B$_{2}$O$_{3}$ [No. 199]
functional: PBE
average volume per atom: 16.5 Å³/atom
measured: B2O3 (P3121): volume 9.05 Å³/atom (diffraction)

Co9Pd [Amm2]
functional: r²SCAN
net magnetization: 1.65 μB/atom

AlMn$_{2}$Pt [No. 139]
functional: r²SCAN
largest atomic magnetic moment: 3.80 Bohr magnetons
magnetization: 0.00 T
magnitude of the spin polarization at the Fermi level: 0.0 %
energy gain of the FM state over the most stable alternative spin configuration: -62 meV per magnetic atom

MgMo$_{3}$Sc$_{2}$ [No. 194]
functional: PBE
theoretical density: 5.91 g/cm^3
E$_{compound}$ − E$_{competing}$ phases: 119 meV atom⁻¹
cohesive energy (E$_{coh}$): 4.68 eV per atom
electronic DOS g(E$_{F}$): 1.24 per eV per atom

C$_{6}$CdCu$_{2}$K$_{2}$N$_{6}$ [No. 8]
functional: r²SCAN
theoretical density: 2.46 g/cm^3
cohesive energy (E$_{coh}$): 4.93 eV per atom

BeCaO$_{5}$Sm$_{2}$ [No. 19]
functional: HSE06
remark: 4f moments left out
net magnetization: 0.00 μB/atom

Tl2Sn2S5 [C2/c]
functional: r2SCAN+rVV10
weight loss as sulfur in the first decomposition step: 2.0 %

CuLa$_{3}$Mn$_{4}$O$_{12}$ [No. 155]
functional: r2SCAN+U
theoretical density: 6.53 g/cm^3
E$_{compound}$ − E$_{competing}$ phases: 48 meV atom⁻¹
electronic DOS g(E$_{F}$): 0.25 per eV per atom

Mn2SeS [R3m], transition: Néel
functional: r2SCAN fit to orders
Curie-Weiss temperature from energy mapping: -1124 K
spin-wave bandwidth (total-energy mapping method): 54 meV

Cs2NiSb2 [Pmma]
functional: r²SCAN
average volume per atom: 41.4 Å³/atom

Au$_{4}$Pt$_{13}$Sr$_{2}$ [No. 166]
functional: r²SCAN
net magnetization: 0.00 μB/atom

PRuS [No. 14]
functional: HSE06
calculated E$_{g}$: 1.24 eV

ThRu [Pnma]
functional: r²SCAN
net magnetization: 0.00 μB/atom

Li$_{2}$Ni$_{3}$O$_{12}$Te$_{2}$ [No. 148]
functional: r²SCAN
largest atomic magnetic moment: 1.64 Bohr magnetons
magnetization: 0.00 T
energy gain of the FM state over the most stable alternative spin configuration: -4 meV per magnetic atom

LiN$_{2}$Np [No. 141]
functional: r²SCAN
E$_{f}$: -1.27 eV per atom

AsHfIr [No. 186]
functional: r²SCAN
E$_{f}$: -0.80 eV per atom